Calculated properties

| formula | space group | case | experiment | method | remark | E_f [eV atom⁻¹] |
|---|---|---|---|---|---|---|
| WPBr | P-6m2 | - | - | PET-OMat-S (machine-learned potential) | doubtful: it includes the strain energy of another functional's geometry | 0.3 |
| GaScN2 | R3m | - | - | GGA-PBE | - | -1.0 |
| Sn2CuAu | P-6m2 | - | - | LDA | doubtful: it includes the strain energy of another functional's geometry | -0.1 |
| WNbTe4 | - | two-dimensional crystal | - | rev-vdW-DF2 | - | -0.1 |
| SrCaSb4O12 | P-31m | - | - | LDA | doubtful: it includes the strain energy of another functional's geometry | -2.2 |
| TaHfN | Pm | Pm site ordering, fraction of unlike pairs = 50% | - | GGA-PBEsol | - | -1.2 |
| Ru4Pt | P-3m1 | - | - | LAK | doubtful: it includes the strain energy of another functional's geometry | 0.0 |
| VNbTiN3 | C2/c | - | - | GGA-PBEsol | doubtful: it includes the strain energy of another functional's geometry | -1.4 |
| WMoSi4 | C2/m | - | - | PET-MAD-S 1.6 (machine-learned potential) | - | -0.4 |
| ZnSnSb2 | I-42d | - | - | GGA-PBE | - | -0.1 |
| Ti3CaBa2O9 | Cmmm | - | - | MACE-MPA-0 (machine-learned potential) | - | -3.2 |
| Ge2Si3C5 | R3m | - | - | GGA-PBE | doubtful: it includes the strain energy of another functional's geometry | 0.2 |
| MoW2O6 | P3m1 | - | - | r2SCAN+rVV10 | - | -2.1 |
| Mo3Sn2Ge5 | I-4m2 | - | - | PET-OMat-S (machine-learned potential) | - | 0.5 |
| BiSBr | Pmmn | - | BiSBr (Pnma): formation enthalpy = -168.2 kJ/mol, or -0.5811 eV/atom (powder, 298 K, decomposition pressure measurements) | vdW-DF | - | -0.8 |
| ZnTi3 | Pmm2 | - | - | PET-OMat-S (machine-learned potential) | - | 0.0 |